Computed values

| Formula | Space group | Case | Functional | Result | measured |
|---|---|---|---|---|---|
| olivine-type BeAl₂O₄ | - | - | r2SCAN+U | theoretical energy gap 7.35 eV | band gap = 9.0 eV (single crystal, 300 K, estimate from VUV reflection and luminescence excitation spectra) |
| tetragonal Ge3 Ir1 La1(112) surface | I4mm, no. 107 | - | DFT-r2SCAN | surface energy 1.09 J/m^2 | - |
| trigonal In2 Mg5 Se8 | P3̄m1, no. 164 | - | r2SCAN+rVV10 | crystal density 4.66 g/cc; energy above the lowest-energy combination of other phases 13 meV/atom; cohesion energy 3.59 eV per atom | - |
| orthorhombic Ni1 Si3 Sm1(101) surface | Cmmm, no. 65 | spin-paired calculation | DFT-r2SCAN | surface energy 1.53 J/m^2 | - |
| CuSi15B8P8 | C2 | (11-2) surface | DFT-r2SCAN | surface energy 1.50 J/m^2 | - |
| orthorhombic B2 La3 N4(101) surface | Immm, no. 71 | - | DFT-r2SCAN | work function 2.41 eV | - |
| orthorhombic C1 Hf1 Ti2 | Cmmm, no. 65 | - | DFT-r2SCAN | shear modulus of elasticity 77 GPa; E 194 GPa | - |
| trigonal Ga36 S1 Se35 | P3m1, no. 156 | - | HSE06+D3 | V/N 23.6 Å³/atom | - |
| Y7In3N2 | Cmmm | (010) surface | RPBE | RPBE adsorption energy of N -0.98 eV | - |
| tetragonal Ge1 K2 Te4 Zn1 | I4̄2m, no. 121 | - | DFT-r2SCAN | V/N 32.6 Å³/atom | - |
| triclinic Pd13 Se2 | P1̄, no. 2 | - | DFT-r2SCAN | K_0 139 GPa | - |
| orthorhombic Cd2 Ir1 Y1 | Cmcm, no. 63 | - | DFT-r2SCAN | V/N 21.4 Å³/atom | - |